Simulation summary

compound	symmetry	system	functional	remark	result	measured
1T-PdSe2	P-3m1	-	HSE06+D3(BJ)	-	lowest zone-centre optic mode frequency (negative when imaginary) 132.3 cm-1	-
Rb2MnCl4	I4/mmm	-	HISS	-	V/N 30 Å3/atom	volume 29.40 Å³/atom (diffraction)
GeRu$_5$	P2/m	+2% strain applied along the [010] axis	PBEsol	doubtful: it relaxed to a cell whose proportions differ from the given one's by over 8%	lowest zone-centre optic mode frequency (negative when imaginary) 59.50 cm-1	-
Ga$_4$Ta$_2$Zr	I4/mmm	-	LDA	-	DOS within ~0.2 eV of E$_F$ 0.263 states/eV per atom	-
BiFe$_2$O$_8$Sb	Immm	-	r2SCAN+rVV10	not the ground state	V/N 11 Å3/atom	-
InN$_4$ScY$_2$	Cmmm	(001) biaxial strain, ε = -1.2%	r2SCAN	-	longest N bond length in the first coordination shell 2.451 Å; perpendicular strain ε$_⊥$ along the (001) normal 0.635 %	-
CdHgS$_2$	I-42d	-	PBEsol	-	ΔE$_f$ -0.4 eV atom⁻¹	-
AuInTi	F-43m	-	PET-OMAD-S (machine-learned potential)	-	bulk modulus B$_0$ 121 GPa	-
AuBr$_3$Rb$_4$	Cmmm	in the Cs$_4$AuBr$_3$ lattice	GAM	without LO-TO splitting	ω$_{max}$(Γ) 75 cm-1	-
α-PbO2-type O$_2$Sn	Pbcn	-	r2SCAN	-	calculated E$_{gap}$ 2.1 eV	O2Sn (Pbcn): band gap 3.74 eV (film, optical transmission)
SeTeZn$_2$	P3m1	-	PBEsol	-	ΔE$_f$ -0.5 eV atom⁻¹	-
FeCuP	P4/nmm	-	LAK	doubtful: it includes the strain energy of another functional's geometry	ΔE$_f$ 0.0 eV atom⁻¹	-
CuTi	Pmma	-	PET-OMat-S (machine-learned potential)	doubtful: it relaxed to a cell whose proportions differ from the given one's by over 8%	G$_H$ 44.82 GPa; E$_{Hill}$ 119.8 GPa; Poisson's ratio (Voigt–Reuss–Hill average) 0.336; polycrystalline longitudinal sound velocity 5.292 km s⁻¹; transverse wave speed c$_T$ in a polycrystalline solid 2.628 km s⁻¹; Debye temperature derived from elastic moduli 362.2 K	Cu0.5Ti0.5 (alloy, amorphous): Debye temperature 326 K (calorimetric, melt-spun ribbon, from low-temperature T^3 term, pulse calorimetry); CuTi (amorphous): Young's modulus 96.7 GPa (293 K), Poisson's ratio 0.36 (293 K)
AlGa$_2$H$_3$K$_3$Sb$_3$	Cm	-	r2SCAN	-	V/N 26 Å3/atom	-
C$_3$Ca$_3$Se	Cmmm	+1.5% strain along [010], no Poisson relaxation	MS1	-	calculated direct band gap 0.718 eV	-
Nb$_5$Zn	P-62m	-	r2SCAN	without LO-TO splitting	ω$_{max}$(Γ) 231 cm-1	-
Ca2MnO3	Immm	-	r2SCAN	without LO-TO splitting	ω$_{max}$(Γ) 660 cm-1	-
ScSi$_4$TiZr$_4$	P4/m	-	HSE06	-	DOS within ~0.2 eV of E$_F$ 0.644 states/eV per atom	-
Sr2Ca4TeSe5	C2	-	r2SCAN	-	Te–neighbour distance averaged over the 6 closest atoms 3.155 Å; Se–neighbour distance averaged over the 6 closest atoms 3.048 Å	-
HfInTiZn	P4mm	-	HSE06	-	DOS within ~0.2 eV of E$_F$ 0.794 states/eV per atom; average band velocity magnitude at E$_F$ 3.094 10⁵ m/s	-
HfMoS$_3$Te	P3m1	(0001) in-plane biaxial strain of +1.6%, no out-of-plane cell relaxation	HSE06	-	DOS within ~0.2 eV of E$_F$ 0.238 states/eV per atom	-
AgCo$_2$Zr$_2$	Immm	(001) biaxial strain, ε = +1.5%	AM05	-	magnetization M 0.1 μB/atom	-
Al$_2$O$_3$	Cmc2$_1$	(001) biaxial strain, ε = +3%	HSE06+BSE	-	exciton binding energy (lowest direct state) 0.926 eV; E$_{opt}$ (first bright exciton) 4.815 eV; refractive index at 589 nm including excitonic effects 1.653	unstrained Al2O3 (R-3c): exciton binding 0.13 eV (from a model of the critical points, by vacuum ultraviolet spectroscopy); unstrained Al2O3 (sapphire, R-3c): refractive index 1.762 (mean index)
BaO$_3$Sr$_2$	P-3m1	-	r2SCAN	-	stiffness matrix element C33 153.8 GPa; stiffness matrix element C44 53.50 GPa; Poisson's ratio (Voigt–Reuss–Hill average) 0.256; polycrystalline longitudinal sound velocity 5.347 km s⁻¹; transverse wave speed c$_T$ in a polycrystalline solid 3.063 km s⁻¹; Debye temperature derived from elastic moduli 382.8 K	-